According to PET-MAD-S 1.6 (machine-learned potential), FeAsS (iron arsenic sulfide) (P2<sub>1</sub>/c, no. 14) (-2% isotropic strain within the (100) plane) has an atomic volume of 13.8 Å³/atom. Experimentally, unstrained FeAsS (P21/c) has a volume of 14.62 Å³/atom (diffraction).
At the GGA-PBEsol level, Al3 As1 P2 (P3m1, no. 156) ((10-10) in-plane biaxial strain of +2.25%, no out-of-plane cell relaxation) shows a computed electronic band gap of 1.15 eV.
According to GGA-PBEsol, As3 H1 Pb5 (P6<sub>3</sub>/mcm, no. 193) has an atomic volume of 23.7 Å³/atom.
At the r²SCAN+D3(BJ) level, P<sub>2</sub>S<sub>3</sub> (diphosphorus trisulfide) (C2/m, no. 12) (remark: doubtful: so small a gap may close between the k-points) shows a computed electronic band gap of 0.08 eV.